Calculated properties

SrAg2Au (R3m) by PBEsol → ρ(300 K) 12.4 μΩ cm
tetragonal SnPb<sub>2</sub>CaTe<sub>4</sub> (P4/mmm), -1.2% (001) biaxial strain by r2SCAN → unit-cell edge length a 4.511 Å, c lattice constant 13.02 Å, calculated density 6.790 g/cc, ⟨d<sub>NN</sub>⟩ 3.190 Å, distance from calcium to the closest atom in its first coordination shell 3.190 Å, first-shell Ca bond distance (max.) 3.263 Å
monoclinic Al<sub>2</sub>GaAs<sub>2</sub>P (Cm) by PBEsol → V/N 21.9 Å³/atom
orthorhombic Ru<sub>2</sub>Nb<sub>2</sub>VTa<sub>3</sub> (Fmmm) by LDA (remark: doubtful: it includes the strain energy of another functional's geometry) → Ta<sub>2</sub>NbRu–V<sub>2</sub>NbRu mixing energy (P4/mmm endmembers as reference) 25.72 meV/atom
tetragonal BaP<sub>2</sub> (I4<sub>1</sub>/amd) by PBEsol → enthalpy of formation -0.78 eV per atom
MoRh2 (Cmcm) by HSE06 → density of states within about 0.2 eV of the Fermi energy 0.521 states/eV per atom
orthorhombic PbSiO<sub>4</sub> (P222<sub>1</sub>) by r2SCAN → enthalpy of formation -1.75 eV per atom
cubic ZnAgYLa (F-43m) by SOGGA (remark: without LO-TO splitting) → top zone-centre optical mode 131 cm⁻¹
rhombohedral InMo<sub>2</sub>C (R3m) by PET-MAD-S 1.6 (machine-learned potential) → incompressibility 171 GPa
PtPbS (Pca21) by PBEsol → enthalpy of formation -0.39 eV per atom
tetragonal HgMn<sub>4</sub>SeTe<sub>4</sub> (I-4) by HSE06 (remark: not the ground state) → V/N 31.9 Å³/atom
hexagonal NbLiO<sub>2</sub> (P6<sub>3</sub>/mmc), +2% (10-10) biaxial strain by PBEsol → V/N 9.7 Å³/atom [measured: unstrained NbLiO2 (P63/mmc): volume = 9.66 Å³/atom (diffraction)]